formula, space group, case, theory, remark, result, observed
tetragonal PdNiGe (0 0 1), "P4/nmm, no. 129", 18.6 Å slab, PET-MAD-S 1.6 (machine-learned potential), -, surface energy 1.17 J/m², -
trigonal ordered In0.5Al0.5N (11-20), "P3m1, no. 156", 8.3 Å slab, HSE06@PBE, -, ionization energy 6.08 eV, -
tetragonal LaPt2Si2, "I4/mmm, no. 139", "neutral interstitial La (La_i), 25 atoms/cell", BLYP, -, density of states within about 0.4 eV of the Fermi level 0.365 states/eV per atom, -
tetragonal MoN (molybdenum mononitride), "I4/mmm, no. 139", -, PBE, -, volume 12.1 Å³ per atom, MoN (P63mc): volume 10.01 Å³/atom (diffraction)
rhombohedral ordered In0.5Ga0.5Se, "R3m, no. 160", "2D sheet, thickness of 2 layers", PBEsol+D3(BJ), doubtful, ionization energy 5.75 eV, -
orthorhombic Sb2SeSI2, "Pmc21, no. 26", -, PET-MAD-S 1.6+D3(BJ) (machine-learned potential), -, shear modulus (Hill average) 10.15 GPa; Young's modulus (Hill average) 26.05 GPa; highest zone-centre vibration of the computed cell 306.7 cm⁻¹; energy of mixing from SbSeI and SbSI in the Pnma structure 4.337 meV/atom; Poisson's ratio (Hill average) 0.283, -
WZ indium monophosphide, -, "Ge replacing P (GeP), 25% Ge-doped", PBEsol, -, theoretical gap between filled and empty levels 0.000 eV, -
trigonal Cd2HgSeTe2 (11-20), "P3m1, no. 156", 4.5 Å slab, r²SCAN, -, ionization energy 5.59 eV, -